formula & space group & system & experimental value & theory & remark & result \\
\hline
TiSiC2 & P3m1 & - & - & PBEsol & - & c13 136.4 GPa; c33 187.7 GPa; c44 71.76 GPa; Hill-averaged Poisson ratio 0.311; longitudinal wave speed cL in a polycrystal 8.848 km s⁻¹; vt (polycrystal) 4.633 km s⁻¹ \\
B1 vanadium carbide & - & +1.12% shear deformation between [110] and [001] & unstrained VC (NaCl type, Fm-3m): band gap = 0 eV (a metal, no gap) & LDA & - & calculated band-gap energy 0.00 eV \\
Pb2RuCaO6 & R-3 & - & - & HSE06 & - & average volume per atom 13.7 Å^3/atom \\
CaAs2 & P2_1/m & - & - & PBEsol & - & heat of formation -0.76 eV per atom \\
SnV3C2 & P6_3/mmc & in the unit cell of V3AlC2 & - & r2SCAN & - & density of states N(E) averaged over approximately EF ± 0.4 eV 0.680 states/eV per atom \\
ZrAs2O6F2 & P-3m1 & - & - & r2SCAN+D3(BJ) & without LO-TO splitting & highest phonon wavenumber at q = 0 (without LO–TO splitting) 1021 cm^-1 \\
Sr2TeF2 & I4/mmm & - & - & r2SCAN & without LO-TO splitting & highest phonon wavenumber at q = 0 (without LO–TO splitting) 290 cm^-1 \\
BeMg3Te4 & P-43m & - & - & PBEsol & - & εs 8.4 \\
Hf2CSn & R3m & - & - & HSE06 & - & density of states N(E) averaged over approximately EF ± 0.2 eV 0.278 states/eV per atom; ⟨vF⟩ 7.955 10⁵ m/s \\
AgPt3 & I4/mmm & - & - & HSE06 & - & density of states N(E) averaged over approximately EF ± 0.2 eV 0.908 states/eV per atom; ⟨vF⟩ 3.859 10⁵ m/s \\
Ba3Sc2ZrS7O2 & C2/m & - & - & MACE-MPA-0 (machine-learned potential) & - & Hill shear modulus 25.48 GPa; Young's modulus E in the Hill approximation 67.09 GPa; maximum zone-centre phonon frequency ω_max of the modelled cell 634.9 cm^-1; Hill-averaged Poisson ratio 0.317; longitudinal wave speed cL in a polycrystal 4.816 km s⁻¹; vt (polycrystal) 2.495 km s⁻¹ \\
L12 TaIr3 & Pm-3m & at 2 GPa & TaIr3 (Pm-3m) at ambient pressure: volume = 14.67 Å³/atom (diffraction) & rMS-RPBEl & - & average volume per atom 14.6 Å^3/atom \\
VB2 (vanadium diboride) & R-3m & uniaxial strain ∥ [0001]: +1.6%, transverse dimensions constant & - & rSCAN & - & density of states N(E) averaged over approximately EF ± 0.2 eV 0.195 states/eV per atom \\
InTi4GeC2 & P-6m2 & - & - & LDA & - & density of states N(E) averaged over approximately EF ± 0.2 eV 0.411 states/eV per atom \\
InNi2CoSb & P3m1 & - & - & r2SCAN & - & heat of formation 0.05 eV per atom \\
half-Heusler PtTiGe & F-43m & (110)-plane biaxial strain: -3% & - & LDA & - & calculated band-gap energy 0.67 eV \\